First-principles data

HSE06@PBE run on MgZn3O4(11-20) surface in P3m1, No. 156, d_slab = 8.2 Å finished: ionization energy = 7.34 eV
GW (G0W0 from PBE) run on InGa3O6 in R3, No. 146 finished: calculated band gap = 3.70 eV; vs measured: (In0.25Ga0.75)2O3 (alloy): band gap = 4.55 eV (film)
MACE-MPA-0 (machine-learned potential) run on NaCu4S3O in P3m1, No. 156 finished: formation energy = -0.42 eV/atom
DFT (LDA) run on PtNiSi2(110) surface in P4mm, No. 99, d_slab = 4.6 Å (remark: doubtful: it includes the strain energy of another functional's geometry) finished: surface energy = 1.09 J/m2
DFT-PBE run on Zn2GeO4(110) surface in I-42d, No. 122, d_slab = 7.6 Å finished: electron affinity = 5.18 eV
DFT-PBE run on NbWCN(11-20) surface in P3m1, No. 156, d_slab = 7.4 Å finished: density of states within about 0.2 eV of the Fermi level = 0.575 states/eV per atom
DFT-PBE run on TiNbCo4 in F-43m, No. 216 finished: lattice constant a = 6.677 Å
DFT-PBE run on HfZrN(100) surface in Pmn2_1, No. 31, d_slab = 4.9 Å finished: surface energy = 2.19 J/m2
MACE-MPA-0 (machine-learned potential) run on Si5GeN8 in Cc, No. 9 finished: formation energy = -0.99 eV/atom
rev-vdW-DF2 run on WO2Cl2 in Pmc21, sheet, 2 layers finished: ionization energy = 8.12 eV
DFT-r2SCAN run on NbW3Se2S6 in Pm, No. 6 (remark: doubtful: it includes the strain energy of another functional's geometry) finished: energy of mixing from NbW3Se8 and NbW3S8 in the Pm structure = -8.101 meV/atom
DFT-PBE run on WC-type TaC(11-20) surface, d_slab = 10.6 Å finished: work function = 4.14 eV; vs measured: TaC (Fm-3m): work function = 3.8 eV
DFT-PBE run on Sc3In2GaN6 in R3, No. 146 finished: bulk modulus = 134 GPa
PBE0@PBE run on rock salt AlN(110) surface, d_slab = 5.7 Å finished: calculated smallest direct gap = 2.751 eV; vs measured: AlN (F-43m): smallest direct gap = 5.93 eV (film, spectroscopic ellipsometry)
DFT-PBE run on Hf4WC5 in R-3m, No. 166, Zr_Hf center (site 1 of 2), 1 in every 12 substituted finished: density of states within about 0.4 eV of the Fermi level = 0.184 states/eV per atom
rigid-ion Morse (force field) run on BaSrZrTiO6 in Pmmm, No. 47 finished: volume = 13.5 Å³/atom
DFT-PBE run on L11 CuNi(11-20) surface, d_slab = 6.2 Å finished: density of states within about 0.2 eV of the Fermi level = 1.236 states/eV per atom
DFT-PBEsol run on NaLi5 in P-3m1, No. 164 finished: volume = 22.8 Å³/atom
DFT-PBE run on alpha-GeTe(11-20) surface, d_slab = 10.4 Å finished: electron affinity = 4.13 eV; vs measured: GeTe (R3m): electron affinity = 4.2 eV (2e+20 carriers per cm³, from Al-Al2O3-GeTe junction, tunnelling)
DFT-r2SCAN run on SrCuSb in P6_3/mmc, No. 194, Sn_Sb center, 1 in every 8 substituted (remark: doubtful) finished: substitution energy = 1.01 eV
DFT-PBE run on Ga3AlAs2Bi2 in P3m1, No. 156, V_Ga^{0} center (site 2 of 3), calculated in a cell of 32 atoms finished: calculated gap between filled and empty levels = 0.000 eV
RPBE run on PdNiGe2(100) surface in Pmn2_1, No. 31, d_slab = 7.1 Å finished: density of states within about 0.4 eV of the Fermi level = 0.505 states/eV per atom
DFT-PBEsol run on BaCr2As2 in I4/mmm, (101) surface, 11.8 Å film (remark: not the ground state) finished: work function = 4.02 eV
WC run on Ni3Cu2Al5 in P4/mmm, No. 123 finished: density of states within about 0.2 eV of the Fermi level = 0.271 states/eV per atom
MACE-MPA-0 (machine-learned potential) run on SnSiO4 in P2, No. 3 finished: shear modulus (Hill average) = 18.69 GPa, Young's modulus (Hill average) = 45.41 GPa, Poisson's ratio (Hill average) = 0.215, longitudinal speed of sound in a polycrystal = 3.744 km/s, transverse speed of sound in a polycrystal = 2.256 km/s, elastic Debye temperature = 295.5 K
DFT (LDA) run on InP(110) surface, d_slab = 8.4 Å (remark: doubtful: it includes the strain energy of another functional's geometry) finished: surface energy = 0.75 J/m2; vs measured: surface energy = 0.86 J/m² (single crystal, (110) face, indentation bend fracture)
DFT-PBEsol run on InGaS2 in Pmn21 finished: mean electron effective mass = 0.29 m_e
DFT-PBEsol run on Cd3HgS3Se in P3m1 finished: bulk modulus = 59 GPa
DFT-r2SCAN run on Ti2TaNbAl12 in Pmmm, No. 47, Ta_Ti^{0} center, calculated in a cell of 32 atoms finished: density of states within about 0.4 eV of the Fermi level = 0.260 states/eV per atom
r²SCAN+rVV10 run on BiInSb2Te6 in Cm, No. 8, isolated sheet, 1 layer thick (remark: doubtful) finished: electron affinity = 4.63 eV
SevenNet-l3i5 (machine-learned potential) run on Al3V3N8 in R3, No. 146 finished: shear modulus (Hill average) = 38.46 GPa, Young's modulus (Hill average) = 105.8 GPa, elastic constant C11 = 210.7 GPa, elastic constant C12 = 125.5 GPa, elastic constant C13 = 103.9 GPa, elastic constant C33 = 189.9 GPa
DFT-PBE run on rock salt LaSb(001) surface, d_slab = 6.5 Å finished: surface energy = 0.48 J/m2